{"formula": "CsRb3Sc4S8", "sg": "R3m", "xc": "WC", "average electron effective mass [m₀]": 0.74}
{"formula": "CrIr2 (001) surface", "sg": "Cmcm", "case": "10.6 Å film", "xc": "r2SCAN+rVV10", "WF [eV]": 5.3}
{"formula": "CaMgS2 (001) surface", "sg": "Cmcm", "case": "10.9 Å film", "xc": "SG4", "ionization potential [eV]": 5.0}
{"formula": "barium metaniobate", "sg": "Pbam", "xc": "r²SCAN", "remark": "doubtful", "hole effective mass m_h* harmonically averaged over directions [m₀]": 1.875}
{"formula": "half-Heusler TiPtGe", "sg": "F-43m", "case": "Ir substituting for Ti, 1 in 8", "xc": "r²SCAN", "substitutional energy [eV]": 4.9}
{"formula": "V2W2B3C", "sg": "Cm", "xc": "r²SCAN", "formation energy from the elements [eV/atom]": -0.4}
{"formula": "C15 NbCr2", "case": "Fe_Cr, 1 in 16", "xc": "GGA-PBEsol", "average DOS within approximately ±0.4 eV of the Fermi level [states/eV per atom]": 1.206}
{"formula": "Nb2W2Se5Te3", "sg": "P1", "case": "Bi substituting for Te (site 3 of 3), 1 in 6", "xc": "SCAN+rVV10", "average DOS within approximately ±0.4 eV of the Fermi level [states/eV per atom]": 0.448}
{"formula": "Ba2ZrSnO6", "sg": "Fm-3m", "xc": "GGA-PBEsol", "bulk modulus B_0 [GPa]": 159}
{"formula": "PbCdSe2", "sg": "P63mc", "xc": "PET-OMat-S (machine-learned potential)", "bulk modulus B_0 [GPa]": 30}
{"formula": "Hf5ZrC6", "sg": "P-3m1", "case": "V_C⁰ (site 1 of 3), 36-atom cell, from the pure elements", "xc": "PET-OMAD-S (machine-learned potential)", "E_f [eV]": 1.1}
{"formula": "CeCr2CSi2", "sg": "P4/mmm", "case": "V_Ce⁰, 24-atom cell", "xc": "HSE", "average DOS within approximately ±0.4 eV of the Fermi level [states/eV per atom]": 0.404}
{"formula": "MgLaAgIn", "sg": "F-43m", "xc": "r2SCAN+SOC", "average DOS within approximately ±0.4 eV of the Fermi level [states/eV per atom]": 0.393}
{"formula": "bct elemental tin (101) surface", "sg": "I4/mmm", "case": "15.4 Å film", "xc": "r2SCAN+SOC", "WF [eV]": 4.1, "experimental value": "Sn (phase not stated): work function 4.42 eV (polycrystal, less well substantiated, contact potential difference)"}
{"formula": "ordered GaP0.5Sb0.5", "case": "film, in (010) orientation,, about 7 Å thick ({11-20} on the underlying hexagonal axes)", "xc": "GGA-PBEsol", "calculated bandgap energy [eV]": 0.0}
{"formula": "elemental selenium", "case": "film, in (001) orientation,, about 11 Å thick, with S for the outermost Se", "xc": "HSE06+D3(BJ)", "calculated bandgap energy [eV]": 0.0}
{"formula": "GeSi5C5Sn", "sg": "P3", "case": "vanadium incorporated on the Si sublattice (site 1 of 3), 1 in 15", "xc": "MGGAC", "cell spin magnetic moment [μ_B]": 0.995, "largest local spin magnetic moment μ_spin [μ_B]": 1.036}
{"formula": "CuPb2", "sg": "Fm-3m", "xc": "SOGGA", "mean atomic volume [Å^3/atom]": 24}
{"formula": "TiCo2NiSi5", "sg": "P3m1", "case": "Mn substituting for Ti, 1 in 4", "xc": "r²SCAN", "remark": "doubtful: it includes the strain energy of another functional's geometry", "substitutional energy [eV]": 1.1}
{"formula": "Ba2CdSb2", "sg": "Ibam", "xc": "SOGGA", "remark": "doubtful: it includes the strain energy of another functional's geometry", "formation energy from the elements [eV/atom]": -0.8}
{"formula": "VNi2Ge", "case": "(010) film, about 8 Å thick (on the ordered crystal's own axes)", "xc": "LDA (VWN)", "average DOS within approximately ±0.2 eV of the Fermi level [states/eV per atom]": 0.810}
{"formula": "vacancy-ordered double perovskite Rb2TiCl6", "sg": "Fm-3m", "xc": "r²SCAN", "mean atomic volume [Å^3/atom]": 28, "experimental value": "volume 27.13 Å³/atom (diffraction)"}
{"formula": "Ca3SeTe2", "sg": "P-3m1", "xc": "LDA", "hole effective mass m_h* harmonically averaged over directions [m₀]": 0.315}
{"formula": "CoNi4Cu3", "sg": "P3m1", "xc": "MACE-MPA-0 (machine-learned potential)", "C44 [GPa]": 52.89, "Voigt-Reuss-Hill Poisson ratio ν_VRH": 0.322}